Simulation summary

formula; space group; functional; result; lab value
natalyite (NaVSi2O6); -; optB88-vdW; "G_iso 68.0 GPa; Young's modulus (isotropic average) 170 GPa; ν_iso 0.252; C11 222 GPa; C12 88.5 GPa; C13 52.4 GPa"; -
scheelite-type BaMoO4; -; SCAN; mean atomic volume 16.6 Å^3/atom; volume = 16.67 Å³/atom (298 K, diffraction)
hexagonal Laves phase HfAl2; -; HSE06 hybrid DFT; mean atomic volume 17.2 Å^3/atom; -
Bi4Si3O12; I-43d; rVV10; E_f -2.14 eV atom⁻¹; -
LaV2Al20; Fd-3m; vdW-DF2; a 14.777 Å; a = 14.622 Å (CeCr2Al20-type cubic, powder, 300 K, X-ray diffraction)
antifluorite Mg2Si; -; r2SCAN meta-GGA; "C33 128 GPa; C44 50.3 GPa; C66 50.3 GPa"; C44 = 46.4 GPa (300 K)
Eu3Fe5O12; Ia-3d; HSE06+D3; "site-resolved spin magnetic moment of Eu 5.92 μB; site-resolved spin magnetic moment of Fe 4.01 μB"; -
rock-salt YS; Fm-3m; BEEF-vdW; mean atomic volume 21.3 Å^3/atom; volume = 20.65 Å³/atom (diffraction)